According to PET-OMat-S (machine-learned potential), PtNi2Fe3 (space group P3m1) has a G<sub>Hill</sub> of 43.35 GPa, a Hill-averaged Young's modulus of 120.3 GPa, a C11 of 311.3 GPa, a C12 of 142.8 GPa, a C13 of 89.02 GPa and a C33 of 350.6 GPa.
According to PET-OMat-S (machine-learned potential), HfSiC<sub>2</sub> (space group P3m1) has a B<sub>0</sub> of 164 GPa.
At the PBE+U level, NaNi<sub>5</sub>F<sub>12</sub> (space group Cmmm) shows a largest atomic spin magnetic moment of 1.830 μ_B.
At the DFT-PBE level, AlSb (space group P-6m2) (on the lattice of InSb) shows a N(E) within ~0.2 eV of E<sub>F</sub> of 0.560 states/eV per atom.
According to WC, RuCoPdNi (space group Pmmm) has a volume of 12 Å3/atom.
According to DFT-PBE, CoAgAl (space group I4mm) (under uniaxial strain of +1.6% in the [001] direction) (remark: doubtful) has a N(E) within ~0.2 eV of E<sub>F</sub> of 0.500 states/eV per atom.
According to DFT-PBEsol, Ge<sub>5</sub>Si<sub>3</sub> (space group P3m1) (under uniaxial strain of -1.6% in the [11-20] direction) has a volume of 22 Å3/atom.
According to DFT-r2SCAN, Al3Te4 (space group Fd-3m) (remark: without LO-TO splitting) has a highest optical phonon frequency at Γ of 310 cm⁻¹.
At the DFT (LDA) level, RuCoNiSi<sub>6</sub> (space group Imm2) (+4.5% [100]/[001] shear strain) shows a mean NN distance of 2.307 Å, a shortest Ni–neighbor distance in the first coordination shell of 2.314 Å and a longest center-to-vertex distance in the Ni coordination polyhedron of 2.337 Å.
According to SevenNet-l3i5 (machine-learned potential), tungsten mononitride (WN) (space group P6<sub>3</sub>mc) has a volume of 10 Å3/atom. Experimentally, WN (P-6m2) has a volume of 10.23 Å³/atom (diffraction).
According to LDA+SOC, hafnium(IV) telluride (HfTe<sub>2</sub>) (space group P-3m1) has a N(E) within ~0.2 eV of E<sub>F</sub> of 0.319 states/eV per atom and a ⟨v<sub>F</sub>⟩ of 5.084 10⁵ m/s.
At the DFT (LDA) level, Al<sub>2</sub>AsSb (space group P3m1) (remark: doubtful: it includes the strain energy of another functional's geometry) shows a ΔE<sub>f</sub> of -0.3 eV atom⁻¹.